Calculated properties

| crystal | space group | case | experiment | theory | remark | result |
|---|---|---|---|---|---|---|
| sinoite (Si2N2O) | - | +3.6% biaxial strain in the (010) plane | - | DFT (LDA) | - | calculated smallest direct gap 4.222 eV |
| sphalerite-type CdTe | - | +1% uniaxial strain along [111], other dimensions held | unstrained CdTe (zincblende, F-43m): band gap 1.49 eV (298 K, direct) | B3LYP | - | calculated smallest direct gap 1.840 eV |
| trigonal GeBi2Sb2Te7 | #156 | +0.5% biaxial strain in the (0001) plane | - | HSE06@PBE | doubtful: the step to a band edge, which was taken from another method's bands, may not hold here | calculated smallest direct gap 0.424 eV |
| tetragonal TlRbH2 | #123 | - | - | DFT-PBE | - | calculated smallest direct gap 1.216 eV |
| WMoS2Se2 | P3m1 | -1% biaxial strain in the (0001) plane | WMoS2Se2 (alloy, P63/mmc): optical gap 1.74 eV (nanostructure, UV-Vis absorbance) | DFT (LDA) | - | calculated smallest direct gap 1.169 eV |
| monoclinic AgHgSbS3 | #9 | - | - | HSE06@PBE | - | calculated smallest direct gap 2.322 eV |
| tetragonal KScHf2O6 | #123 | on the lattice of KScTi2O6 | - | DFT-r2SCAN | - | calculated smallest direct gap 2.521 eV |
| Sc2In2AlN5 | Cm | - | - | DFT-PBE | - | calculated smallest direct gap 1.935 eV |
| CrSi2 | P6422 | - | smallest direct gap 0.67 eV (optical absorption) | DFT-PBE | - | calculated smallest direct gap 0.524 eV |
| SbF3 | Fm-3m | - | - | HSE06@PBE | - | calculated smallest direct gap 5.291 eV |
| Zn2SSe | Cm | +1% biaxial strain in the (100) plane | - | HSE06@PBE | - | calculated smallest direct gap 2.715 eV |
| trigonal Sc2AlN3 | #164 | +2% uniaxial strain along [11-20] | - | DFT-PBEsol | - | calculated smallest direct gap 1.238 eV |
| monoclinic Na5LiF6 | #12 | -0.5% uniaxial strain along [100] | - | DFT-PBE | - | calculated smallest direct gap 6.316 eV |
| zhangpeishanite (BaFCl) | - | +1% uniaxial strain along [110] | - | AM05 | - | calculated smallest direct gap 5.428 eV |
| rhombohedral Sc2InAlO6 | #146 | +1% biaxial strain in the (0001) plane | - | BLYP | - | calculated smallest direct gap 3.967 eV |
| Na3LiFe4S8 | P1 | - | - | DFT-HSE06 | - | calculated smallest direct gap 2.523 eV; maximum spin magnetic moment on a single atom 3.664 Bohr magnetons |
| Li2TaNbO6 | Pmm2 | - | - | PBE0@PBE | - | calculated smallest direct gap 4.651 eV |
| half-Heusler ZrCoBi | - | +1.5% uniaxial strain along [110] | - | DFT (LDA) | - | calculated smallest direct gap 1.707 eV |
| monoclinic Li2HfWO6 | #5 | +1.6% uniaxial strain along [001] | - | HSE06@PBE | - | calculated smallest direct gap 5.362 eV |
| monoclinic YGaAlN3 | #8 | -1.5% uniaxial strain along [001] | - | DFT-PBE | - | calculated smallest direct gap 2.388 eV |
| cubic CdHF | #216 | - | - | GW (G0W0 from PBE) | - | calculated smallest direct gap 3.700 eV |
| trigonal SnPtS3Se | #156 | -0.8% biaxial strain in the (0001) plane | - | DFT-HSE06 | - | calculated smallest direct gap 2.126 eV |
| WMoSe4 | P-6m2 | +0.8% biaxial strain in the (0001) plane | unstrained WMoSe4 (alloy, P63/mmc): smallest direct gap 1.6 eV (80 K, reflectance) | PBEsol0 | - | calculated smallest direct gap 2.424 eV |
| rhombohedral Cu4SnP10 | #160 | - | - | LAK | - | calculated smallest direct gap 1.194 eV |